Calculated properties

Task: estimate the HSE03 result for Sc incorporated on the Al sublattice (ScAl) (site 4 of 4) in trigonal GaAl2N3 (P3m1, no. 156) (doped with 25% scandium).
Answer: calculated widest gap near the Fermi level 3.757 eV and calculated gap between filled and empty levels 3.757 eV
Experimentally, GaAl2N3 (alloy, P63mc) has a band gap of 4.87 eV (film, optical transmittance and reflectance).

Task: estimate the MACE-MPA-0 (machine-learned potential) result for tetragonal La4Ru2MnFeSi4 (I-42m, no. 121).
Answer: shear modulus (Hill average) 28.61 GPa, Young's modulus (Hill average) 70.73 GPa, highest zone-centre vibration of the computed cell 312.7 cm⁻¹ and energy of mixing from La2RuFeSi2 and La2RuMnSi2 in the P-4m2 structure -0.282 meV/atom

Q: What does MACE-MPA-0+D3(BJ) (machine-learned potential) give for Ge2PbSiN4O2 (P1)?
A: The bulk modulus is 63 GPa.

Q: What does PBEsol+D3(BJ) give for a sheet of 4H-SnS2 (3 monolayers)?
A: The cleavage energy is 0.53 J/m².

Q: What does SCAN give for wurtzite CdTe (P63mc)?
A: The calculated band gap is 0.97 eV.
Experiment gives CdTe (P63mc) a band gap of 1.47 eV (film, UV-Vis absorption).

Q: What does r²SCAN give for a neutral N vacancy (VN) in trigonal Hf2ZrCN2 (P-3m1, no. 164) (24-atom simulation cell)?
A: The mean outward shift of the defect site's first shell of neighbours is 0.041 Å and the largest shift of a host atom is 0.046 Å.

Q: What does AM05 give for rhombohedral Mn3CuC (R-3m, no. 166)?
A: The density of states within about 0.4 eV of the Fermi level is 0.995 states/eV per atom, the spin polarisation near the Fermi level is -0.77 % and the largest spin moment on one atom is 2.097 μB.

Q: What does SevenNet-l3i5 (machine-learned potential) give for orthorhombic TiSiO4 (Pmn21, no. 31)?
A: The energy of formation is -2.78 eV per atom.